Computed values

Q: What does HSE06 give for LaBi4ScO9 [Cm]?
A: The calculated smallest direct gap is 3.045 eV.

Q: What does PBEsol give for Mg3Hg2SeTe4 [R3m] (-1% biaxial strain in the (0001) plane)?
A: The calculated smallest direct gap is 0.382 eV.

Task: estimate the HSE06+D3 result for C10H8N2 [P21/c] (+1% uniaxial strain along [001]).
Answer: calculated smallest direct gap 4.220 eV

Q: What does LDA give for 2H-CuAlO2 [P63/mmc] (+2.4% uniaxial strain along [11-20])?
A: The calculated smallest direct gap is 2.530 eV.

Q: What does HSE06 give for BiAs3Te6 [P21/m]?
A: The calculated smallest direct gap is 0.912 eV.

Q: What does r2SCAN give for an isolated sheet of Ge2Bi2Se5?
A: The calculated smallest direct gap is 0.959 eV.

Task: estimate the LC-ωPBE result for Ba3Bi2P4 [C2/c].
Answer: calculated smallest direct gap 5.821 eV

Task: estimate the WC result for Cs5KSb2 [P-6m2] (on the lattice of Cs5KBi2) (remark: doubtful: the gap is so narrow that the bands may be crossed or inverted).
Answer: calculated smallest direct gap 0.293 eV

Task: estimate the LDA result for HfZr3O8 [I-42m] (+1.5% biaxial strain in the (100) plane).
Answer: calculated smallest direct gap 4.073 eV

Q: What does GW (G₀W₀@HSE06) give for tetragonal urea (CH4N2O)?
A: The calculated smallest direct gap is 8.406 eV.
In the lab, CH4N2O (P-421m) shows an optical gap of 6.18 eV (optical data).

Task: estimate the HSE12 result for Cd4Hg2SeTe5 [Cm] (at 3 GPa).
Answer: calculated smallest direct gap 1.279 eV

Task: estimate the optB86b-vdW result for Y2CuAgSe4 [Pm] (+2.4% biaxial strain in the (001) plane).
Answer: calculated smallest direct gap 1.245 eV

Task: estimate the PBEsol result for Cs2CdTiO4 [I-4].
Answer: calculated smallest direct gap 3.402 eV

Q: What does evGW0@r²SCAN give for C8H18N2O4 [C2/m] (at 1 GPa)?
A: The calculated smallest direct gap is 8.677 eV.

Task: estimate the TASK result for MgCd2Cl6 [C2/m].
Answer: calculated smallest direct gap 5.894 eV

Q: What does TASK give for C9H8BrNS [P-1]?
A: The calculated smallest direct gap is 2.419 eV.

Task: estimate the HSE06 result for Cu2AlGaO4 [R-3m].
Answer: calculated smallest direct gap 3.908 eV, shear modulus (Hill average) 71.66 GPa, Young's modulus (Hill average) 189.3 GPa, elastic constant C11 280.6 GPa, elastic constant C12 86.79 GPa and elastic constant C13 94.33 GPa

Task: estimate the LDA result for Ge6H12N3OP [R3m].
Answer: calculated smallest direct gap 2.521 eV

Task: estimate the HSE06 result for Cd2Pb3Sn3S8 [Pmm2] (+1.5% uniaxial strain along [100]).
Answer: calculated smallest direct gap 0.240 eV

Q: What does r²SCAN0 give for PbSnSeTe [P4mm] (remark: doubtful)?
A: The calculated smallest direct gap is 1.004 eV.

Q: What does GW (G₀W₀@r²SCAN) give for GaAlBP3 [Cm] (on the lattice of GaAlBAs3)?
A: The calculated smallest direct gap is 2.218 eV.

Task: estimate the HSE06+D3 result for C4H10N4Se2 [P-1] (at 4 GPa).
Answer: calculated smallest direct gap 3.922 eV and hole mass (harmonic mean over directions) 1.422 m_e

Q: What does HISS give for Sr3PbH2 [Cmcm]?
A: The calculated smallest direct gap is 0.627 eV, the hole mass (harmonic mean over directions) is 0.438 m_e, the shear modulus (Hill average) is 20.20 GPa, the Young's modulus (Hill average) is 49.05 GPa, the Poisson's ratio (Hill average) is 0.214 and the longitudinal speed of sound in a polycrystal is 3.416 km/s.

Task: estimate the PBEsol result for MgHg2Zn3Te6 [Pmm2] (at 1 GPa).
Answer: calculated smallest direct gap 0.561 eV

Task: estimate the HSE06 result for MgCdZn2S4 [R3m] (-1.5% biaxial strain in the (0001) plane).
Answer: calculated smallest direct gap 2.775 eV

Task: estimate the PBEsol result for pyrite-type platinum pernitride.
Answer: calculated smallest direct gap 1.875 eV

Task: estimate the M06-SX result for PbCdSeTe [P-4m2] (on the lattice of HgCdSeTe).
Answer: calculated smallest direct gap 0.826 eV

Q: What does HSE06@PBE give for β-magnesium silicide (+1.6% uniaxial strain along [111])?
A: The calculated smallest direct gap is 2.409 eV.
In the lab, unstrained Mg2Si (Fm-3m) shows a smallest direct gap of 2.17 eV (roughly, at 77 K, by reflectivity).

Task: estimate the r²SCAN0 result for BaMgO2 [P4/nmm].
Answer: calculated smallest direct gap 5.390 eV

Task: estimate the HSE06 result for alpha-zinc pyrovanadate.
Answer: calculated smallest direct gap 4.358 eV

Task: estimate the DD-RSH-CAM result for C20H14N2 [P-1] (at 3 GPa).
Answer: calculated smallest direct gap 3.665 eV

Q: What does HSE06+D3 give for As2S2Se [R-3m] (-0.75% biaxial strain in the (0001) plane)?
A: The calculated smallest direct gap is 1.473 eV, the hole mass (harmonic mean over directions) is 0.524 m_e, the energy relative to the unstrained cell is 1.122 meV/atom and the mean in-plane stress, positive in tension is -1.139 GPa.